| compound | symmetry | case | functional | remark | result | experiment |
|---|---|---|---|---|---|---|
| BaO4Se | #141 | - | hybrid DFT (HSE06) | - | theoretical direct band gap 5.954 eV | - |
| Ga2MgSe3Te | #1 | uniaxial strain ε = -0.75% along [010] | hybrid DFT (HSE06) | - | theoretical direct band gap 2.569 eV | - |
| yavapaiite-type BaHfO8P2 | - | uniaxial strain ε = +0.75% along [001] | hybrid DFT (HSE06) | - | theoretical direct band gap 6.892 eV | - |
| Ga3S2SeTe3Tl3 | #1 | - | HSE12 | doubtful | theoretical direct band gap 1.226 eV | - |
| Si2Ge3 | R3m | - | DFT (PBEsol) | - | theoretical direct band gap 0.655 eV | - |
| CaNa2O2 | #164 | - | DFT (r2SCAN) | - | theoretical direct band gap 3.515 eV | - |
| F6LiRbZr | #149 | cell parameters taken from RbLiTiF6 | evGW@r2SCAN | - | theoretical direct band gap 12.59 eV | - |
| AsB4PSb2 | #121 | - | hybrid DFT (HSE06) | - | theoretical direct band gap 1.379 eV | - |
| AgCuS6Sc2Sn2 | #8 | uniaxial strain ε = -1% along [100] | r2SCAN+SOC | - | theoretical direct band gap 1.405 eV | - |
| Al5GaN6 | #157 | - | hybrid DFT (HSE06) | - | theoretical direct band gap 5.191 eV; mh* (harmonic average over directions) 0.679 m0 | - |
| Cs2Pt3Se4 | #69 | - | DFT (r2SCAN) | - | theoretical direct band gap 1.622 eV | - |
| Ga2Al2N3P | Cmm2 | +1.5% biaxial strain in the (001) plane, other dimensions held | SCAN | - | theoretical direct band gap 0.480 eV | - |
| Ag2O6PV | #12 | 8 GPa | hybrid DFT (HSE06) | - | theoretical direct band gap 3.199 eV | - |
| scheelite-type BaMoO4 | - | uniaxial strain ε = +0.8% along [100] | hybrid DFT (HSE06) | - | theoretical direct band gap 5.582 eV | unstrained BaMoO4 (scheelite, I41/a): optical gap = 4.47 eV (powder, ball-milled 30 min at 850 rpm, crystallite size 27 nm, UV-Vis absorption) |
| GaN6Sc5 | #47 | - | hybrid DFT (HSE06) | - | theoretical direct band gap 1.340 eV | - |
| Ga3InN4 | #115 | - | DFT (r2SCAN) | - | theoretical direct band gap 1.225 eV | In0.25Ga0.75N (alloy, wurtzite, P63mc): band gap = 2.71 eV (film, spectroscopic ellipsometry) |
| chalcopyrite MgP2Si | - | uniaxial strain ε = +3% along [100] | M06-SX | - | theoretical direct band gap 1.866 eV | unstrained MgP2Si (chalcopyrite, I-42d): band gap = 2.03 eV |
| wurtzite MgSe | #186 | (0001)-plane biaxial strain: +2% | hybrid DFT (HSE06) | - | theoretical direct band gap 3.397 eV | unstrained MgSe (zinc blende, F-43m): band gap = 4.05 eV (300 K) |
| CdSSeZn | #8 | (001)-plane biaxial strain: +1% | hybrid DFT (HSE06) | - | theoretical direct band gap 2.141 eV | Cd0.5Zn0.5S0.5Se0.5 (wurtzite, P63mc): band gap = 2.45 eV (film, 300 K, optical transmission) |
| In2N4ScY | #25 | uniaxial strain ε = -2% along [001] | hybrid DFT (HSE06) | - | theoretical direct band gap 2.857 eV | - |
| Rb2Li2TeSe | Imma | +2% uniaxial strain along [001] | DFT (PBEsol) | - | theoretical direct band gap 2.215 eV | - |
| CsH6KRbRh | #156 | - | DFT (PBEsol) | - | theoretical direct band gap 1.827 eV | - |
| Zn6SnO8 | Fm-3m | - | hybrid DFT (HSE06) | - | theoretical direct band gap 2.909 eV | - |
| Al3As2GaSb2 | #156 | shear strain of +1.12% between the [0001] and [11-20] directions | HISS+SOC | - | theoretical direct band gap 0.519 eV; strain energy Es 0.337 meV per atom; shear stress 0.375 GPa | - |